Computed values

| crystal | symmetry | system | lab value | method | remark | mean atomic volume [Å3/atom] |
|---|---|---|---|---|---|---|
| chalcopyrite silver aluminium sulfide | - | (100)-plane biaxial strain: +2% | unstrained AgAlS2 (I-42d): volume = 20.80 Å³/atom (diffraction) | r2SCAN | - | 21 |
| LaSO | Cmce | - | volume = 19.43 Å³/atom (diffraction) | SCAN | - | 19 |
| monoclinic HgCdBeTe<sub>3</sub> | Cm | - | - | PET-MAD-S 1.6 (machine-learned potential) | - | 30 |
| hexagonal Hf<sub>6</sub>P<sub>2</sub>As | P-62m | - | - | PET-OMat-S (machine-learned potential) | - | 18 |
| tetragonal SrB<sub>2</sub>Te<sub>4</sub> | I422 | - | - | PBEsol | - | 27 |
| rhombohedral ordered BiSbSe<sub>1.5</sub>Te<sub>1.5</sub> | R-3m | 20% unlike-species pairs, R-3m ordering | - | r2SCAN+D3(BJ) | - | 31 |
| Cd2Zn4Se3Te3 | P3m1 | - | - | PET-OMat-S (machine-learned potential) | - | 29 |
| orthorhombic strontium hafnium selenide | Amm2 | - | - | PBEsol | - | 28 |
| tetragonal MgCs<sub>2</sub>H<sub>4</sub> | I4/mmm | - | MgCs2H4 (Pnma): volume = 23.59 Å³/atom (diffraction) | r2SCAN0 | - | 19 |
| tetragonal manganese molybdate | P4/nbm | - | MnMoO4 (C2/m): volume = 14.23 Å³/atom (diffraction) | PBEsol | not the ground state | 11 |
| monoclinic Ru<sub>3</sub>NbO<sub>8</sub> | C2/m | (001)-plane biaxial strain: +2% | - | r2SCAN | - | 11 |
| monoclinic WLaO<sub>4</sub> | C2/c | (010)-plane biaxial strain: +2% | - | r2SCAN | - | 14 |
| FePtPdNi | Pmm2 | -3.6% biaxial strain in the (100) plane | - | PBEsol | - | 13 |
| monoclinic PtRh<sub>6</sub> | C2/m | -0.8% [010] uniaxial strain | - | PBEsol | - | 14 |
| Mn2STe | Pmc21 | - | - | PBEsol | - | 25 |
| rhombohedral Mo<sub>3</sub>Cr<sub>3</sub>Si<sub>2</sub> | R-3 | - | - | r2SCAN | - | 13 |
| tetragonal MnMoWV | P4<sub>2</sub>/mmc | - | - | PBEsol | - | 14 |
| hcp platinum | - | - | Pt (Fm-3m): volume = 15.09 Å³/atom (diffraction) | MS-PBEl | - | 15 |
| orthorhombic Cu<sub>5</sub>V | Cmmm | - | - | PBEsol | - | 12 |
| tetragonal HgPb<sub>3</sub>Te<sub>4</sub> | P4/mmm | - | - | GFN1-xTB (tight binding) | - | 30 |
| In8B2AsPSb8 | C222 | - | - | PBEsol | - | 29 |
| monoclinic C<sub>2</sub>I<sub>4</sub>O<sub>2</sub>Pt<sub>2</sub> | C2/c | - | - | PET-OMat-S+D3(BJ) (machine-learned potential) | - | 28 |
| Mg3Hg2ZnTe6 | Cm | - | - | PBEsol | - | 33 |
| Cu2ZnSiSe4 | Pmn21 | - | - | rVV10 | - | 22 |